{"compound": "MgZn3O4", "space_group": "Pm", "system": "neutral O vacancy (site 1 of 4), 32-atom cell, from the pure elements", "method": "MACE-MPA-0 (machine-learned potential)", "formation energy [eV]": 4.3}
{"compound": "cubic ordered Al0.25Ga0.75P", "space_group": "#215", "method": "GW (G₀W₀@PBE)", "calculated energy gap [eV]": 2.1}
{"compound": "rhombohedral NbSTe", "space_group": "#160", "system": "two-dimensional structure, layer number N = 1", "method": "PBE+D3(BJ)", "electronic DOS in a window of about ±0.2 eV centered on the Fermi energy [states/eV per atom]": 1.134}
{"compound": "monoclinic ordered In0.5Ga0.25Al0.25N", "space_group": "#6", "system": "neutral missing aluminum atom, 32-atom supercell", "method": "DFT-PBE", "mean outward NN displacement Δr around the defect [angstrom]": 0.331, "displacement d_max of the most displaced host atom [angstrom]": 0.401}
{"compound": "orthorhombic ordered In0.5Ga0.5P", "space_group": "#31", "method": "GFN1-xTB (tight binding)", "cell volume per atom [A^3/atom]": 24}
{"compound": "hexagonal FeSe(10-10)", "space_group": "#186", "system": "13.5 Å slab", "method": "DFT (LDA)", "remark": "not the ground state", "electronic DOS in a window of about ±0.2 eV centered on the Fermi energy [states/eV per atom]": 1.225, "spin polarization near E_F [%]": -41.64, "largest atomic spin magnetic moment [μ_B]": 2.709}
{"compound": "trigonal ordered Mg0.5Zn0.5O(11-20)", "space_group": "#156", "system": "9.9 Å slab", "method": "PBE+D3", "ionization potential (IP) [eV]": 5.5}
{"compound": "Zr2Al", "space_group": "I4/mcm", "system": "neutral C interstitial, 24-atom cell, Al-rich", "method": "PET-OMat-S (machine-learned potential)", "formation energy [eV]": -0.3}
{"compound": "monoclinic PdPt3GeSi3", "space_group": "#6", "method": "DFT-PBE", "electronic DOS in a window of about ±0.4 eV centered on the Fermi energy [states/eV per atom]": 0.254}
{"compound": "tetragonal Ru2NbTi(110)", "space_group": "#123", "system": "4.3 Å slab", "method": "DFT-PBEsol", "mean distance to the closest neighbouring atom [angstrom]": 2.545, "z_max − z_min of the slab's atomic positions [angstrom]": 2.221, "minimum distance between any two atoms [angstrom]": 2.538}
{"compound": "monoclinic ordered In0.8Al0.2P0.6Sb0.2As0.2", "space_group": "#6", "method": "PBE+D3", "remark": "doubtful: it includes the strain energy of another functional's geometry", "formation energy from the elements [eV atom⁻¹]": -0.2}
{"compound": "orthorhombic ordered PdGe0.5Si0.5(100)", "space_group": "#31", "system": "3.5 Å slab", "method": "DFT-PBE", "work function Φ [eV]": 4.7}
{"compound": "tetragonal Cr2MgO4", "space_group": "#141", "system": "chlorine-for-oxygen substitution, 1 in every 16 substituted", "method": "DFT (r2SCAN)", "calculated maximum gap around the Fermi energy [eV]": 1.947, "calculated gap between the highest occupied and lowest unoccupied levels [eV]": 0.000, "measured": "Cr2MgO4 (Fd-3m): band gap 2.98 eV (nanostructure)"}
{"compound": "monoclinic ordered GeS0.5Se0.5", "space_group": "#11", "system": "two-dimensional structure, 3 ML", "method": "HSE06@PBE", "electron affinity χ [eV]": 3.4}
{"compound": "trigonal Mo2C(11-20)", "space_group": "#164", "system": "7.7 Å slab", "method": "PET-MAD-S 1.6 (machine-learned potential)", "surface energy γ [J m-2]": 3.1}
{"compound": "AlBAs2", "space_group": "R3m", "system": "S substituting for As (next to 1 B), 1 in 14", "method": "DFT (LDA)", "remark": "doubtful", "substitutional energy [eV]": -0.9}
{"compound": "Cu3Sn", "space_group": "P63/mmc", "system": "Bi substituting for Sn, 1 in 6", "method": "PW91", "remark": "doubtful: it includes the strain energy of another functional's geometry", "substitutional energy [eV]": 0.7}
{"compound": "vacancy-ordered double perovskite SnCs2Cl6(110)", "system": "7.3 Å slab", "method": "HSE06@PBE", "calculated energy gap [eV]": 4.3, "measured": "bulk SnCs2Cl6 (vacancy-ordered double perovskite, Fm-3m): band gap 3.9 eV"}
{"compound": "trigonal Ge7Si5", "space_group": "#156", "method": "DFT (r2SCAN)", "cell parameter a [angstrom]": 3.918, "unit-cell parameter c [angstrom]": 19.44}
{"compound": "half-Heusler ScNiSb", "space_group": "F-43m", "system": "(110) surface, 4.3 Å film", "method": "DFT-PBEsol", "ionization potential (IP) [eV]": 3.9}
{"compound": "orthorhombic VZrP(001)", "space_group": "#62", "system": "11.7 Å slab", "method": "DFT-PBEsol", "surface energy γ [J m-2]": 2.5}
{"compound": "trigonal AlAg", "space_group": "#156", "system": "lead-for-silver substitution (site 1 of 4), 1 in every 16 substituted", "method": "DFT-PBEsol", "electronic DOS in a window of about ±0.4 eV centered on the Fermi energy [states/eV per atom]": 0.355}
{"compound": "orthorhombic Ti2Cr2AgCuS8", "space_group": "#44", "method": "BLYP", "remark": "doubtful: it includes the strain energy of another functional's geometry", "E_mix (ref. CuCrTiS4 and AgCrTiS4, both Imma) [meV atom⁻¹]": 6.956}
{"compound": "orthorhombic TaTlS3(010)", "space_group": "#62", "system": "5.2 Å slab", "method": "DFT (r2SCAN)", "mean distance to the closest neighbouring atom [angstrom]": 2.380, "z_max − z_min of the slab's atomic positions [angstrom]": 6.631, "minimum distance between any two atoms [angstrom]": 2.179}